Computed values

- Na-ordered P2-NaCo2O4 [Pmmn]: r²SCAN+U volume 10.8 Å³/atom
- SrMn2PtTe6 [C2/m]: r²SCAN volume 30.1 Å³/atom
- troilite (FeS) [P-62c]: r²SCAN+rVV10 volume 14.8 Å³/atom; vs observed: volume = 15.10 Å³/atom (diffraction)
- SrZn2MoN4 [P4_12_12]: r²SCAN volume 13.9 Å³/atom
- Ti2O3 [Cmcm]: r²SCAN+U volume 10.9 Å³/atom; vs observed: Ti2O3 (R-3c): volume = 10.53 Å³/atom (diffraction)
- YGa3N4 [I-42m]: r²SCAN volume 12.9 Å³/atom
- NbO(PO4) [P4/n]: r²SCAN volume 12.1 Å³/atom; vs observed: volume = 11.97 Å³/atom (diffraction)
- Ni2Au2Se5 [R-3m]: r²SCAN+rVV10 volume 19.5 Å³/atom
- MgAl2Se4 [R-3m]: r²SCAN+rVV10 volume 24.0 Å³/atom
- hcp Fe: r²SCAN volume 12.2 Å³/atom; vs observed: Fe (Im-3m): volume = 11.64 Å³/atom (10 K, diffraction)
- Au2RuSe3 [P6_3/mmc]: r²SCAN+rVV10 volume 20.8 Å³/atom
- ZnAl3O5 [P3]: r²SCAN volume 9.2 Å³/atom
- Mn2IrAl [F-43m]: r²SCAN volume 13.8 Å³/atom
- Rh2Al2Bi [P21/m]: r²SCAN+rVV10 volume 17.4 Å³/atom
- half-Heusler LiMgBi [F-43m]: r²SCAN+rVV10 volume 25.6 Å³/atom
- Sc2MgGeP4 [P2_1]: r²SCAN+rVV10 volume 20.6 Å³/atom